At the SCAN level, Ti3NbSi4 (Pmmm) shows an average DOS within approximately ±0.2 eV of the Fermi level of 0.521 states/eV per atom. At the GLLB-SC level, SnSSe (Cm) (remark: doubtful: the k-points may have missed a band edge, or a crossing of bands) shows a calculated smallest direct gap of 1.617 eV. At the LDA level, SnRu2PbO6 (R3) shows a ρ of 9.408 g/cm3, a mean NN distance of 2.059 Å, a unit-cell parameter a of 5.642 Å, a unit cell dimension c of 11.98 Å and an average distance from the Ru site to its 6 nearest neighbors of 2.024 Å. At the PBEsol level, AlScLa2O6 (R-3) (+2% biaxial strain in (0001), no Poisson relaxation) shows a hole effective mass (harmonic mean over directions) of 0.979 m₀, an E_strain of 12.11 meV/atom and a mean in-plane stress σ∥ (positive = tensile) of 8.201 GPa. At the WC level, Sn4Cu3Au4Pd (C2/m) (uniaxial [010] strain of -1.6%) shows an average DOS within approximately ±0.4 eV of the Fermi level of 0.353 states/eV per atom. According to LDA, InScYN3 (Imm2) has a conduction-band effective mass of 0.38 m₀. When unstrained GeO2 (P42/mnm) is measured, the volume is 9.20 Å³/atom (diffraction). According to rigid-ion Morse (force field), argutite (GeO2) (uniaxial [001] strain of -3%) has an atomic volume of 9.3 Å³ per atom. At the PBEsol level, FePt5 (P-3m1) (remark: doubtful: it includes the strain energy of another functional's geometry) shows a heat of formation of -0.05 eV/atom.